## BaYSe₂F (P4/mmm), -3% equibiaxial strain in (001)
DFT (PBEsol) results
remark: without LO-TO splitting
top zone-centre optical mode: 418 cm⁻¹

## In₄NAs₂P (R3m)
r2SCAN meta-GGA results
mean atomic volume: 24.4 Å^3/atom

## ordered Si₀.₅Ge₁.₅N₂O (P1)
r2SCAN meta-GGA results
E_f: -0.91 eV/atom

## Mg2Zn3S2Te3 (R3m)
r2SCAN+rVV10 results
mean atomic volume: 26.1 Å^3/atom

## BaAu₂GaGe (I-4m2)
DFT (PBEsol) results
remark: without LO-TO splitting
top zone-centre optical mode: 174 cm⁻¹

## PbCdSn₂Te₂Se₂ (Pmmm)
HSE06 hybrid DFT results
E_f: -0.38 eV/atom

## Li₂O (Pnma), +2.4% equibiaxial strain in (001)
r2SCAN meta-GGA results
computed E_gap: 6.31 eV
observed: unstrained Li2O (Fm-3m): band gap = 8.0 eV

## KCP (Cc)
DFT-LDA results
Voigt–Reuss–Hill shear modulus: 5.38 GPa
modulus of elasticity (Hill average): 13.90 GPa
Poisson's ratio (Voigt–Reuss–Hill average): 0.292
speed of sound (longitudinal, polycrystalline): 3.208 km/s
transverse elastic wave velocity in the polycrystal: 1.738 km/s
Debye characteristic temperature from elastic data: 196.1 K

## TaZnGaAl (I-4m2)
HSE06 hybrid DFT results
near-Fermi-level density of states (DOS, window half-width ≈ 0.2 eV): 0.247 states/eV per atom
average electron speed at the Fermi level: 7.388 10⁵ m/s
Voigt–Reuss–Hill shear modulus: 90.93 GPa
modulus of elasticity (Hill average): 222.4 GPa
single-crystal elastic constant C11: 224.3 GPa
single-crystal elastic constant C12: 130.6 GPa

## GaAl₂N₃ (Cmc2₁)
DFT (PBEsol) results
computed minimum direct band gap: 3.345 eV
observed: GaAl2N3 (alloy, P63mc): band gap = 4.87 eV (film, optical transmittance and reflectance)

## InGaAl₄N₆ (Cm)
DFT-LDA results
computed E_gap: 2.35 eV

## Ba₃AsBr₃ (Pm-3m), using the Sr₃AsBr₃ cell parameters
DD-r2SCANH results
computed minimum direct band gap: 1.595 eV

## FeAuF₆ (R-3), using the RuAuF₆ cell parameters
r2SCAN+rVV10 results
highest spin moment of any atom: 3.993 μB

## In2GaAlP2As2 (Cm)
DSH results
computed E_gap: 1.52 eV

## Ag₂SiS₃ (Cmc2₁)
DFT (PBEsol) results
K0: 64 GPa

## Co₉Cu₂Pd (Immm)
EAM (force field) results
transverse elastic wave velocity in the polycrystal: 2.478 km/s
Debye characteristic temperature from elastic data: 366.0 K

## AgCuZnGeTe₄ (I-4)
HSE06 hybrid DFT results
E_f: -0.28 eV/atom

## Mg₆Ga₃Si₂Ge (C2), -2.4% (001) biaxial strain, out-of-plane dimension fixed
r2SCAN meta-GGA results
near-Fermi-level density of states (DOS, window half-width ≈ 0.4 eV): 0.172 states/eV per atom
E_strained − E_unstrained: 12.57 meV atom⁻¹
average in-plane stress (tensile positive): -4.606 GPa

## PtAuAg₂ (P4mm)
MS0 results
E_f: 0.01 eV/atom

## SrCdSi (I-4m2)
DFT (PBEsol) results
product of resistivity and electron mean free path in the ab plane: 18.19 10⁻¹⁶ Ω m²
ρ × λ parallel to the c axis: 38.98 10⁻¹⁶ Ω m²
Poisson's ratio (Voigt–Reuss–Hill average): 0.268
speed of sound (longitudinal, polycrystalline): 4.201 km/s
transverse elastic wave velocity in the polycrystal: 2.365 km/s
Debye characteristic temperature from elastic data: 265.2 K

## Na4BaP2 (R-3m)
GW (G0W0@PBEsol) results
computed E_gap: 1.57 eV

## CsAlF₄ (P4/mmm), using the RbAlF₄ cell parameters
r2SCAN+SOC results
computed E_gap: 8.35 eV

## TaAgAl (Imma)
HSE06 hybrid DFT results
lowest optical-branch frequency at the BZ center (negative for an imaginary mode): 44.13 cm⁻¹

## LiBiOSe (P4/nmm)
TASK results
average electron effective mass: 0.28 m_e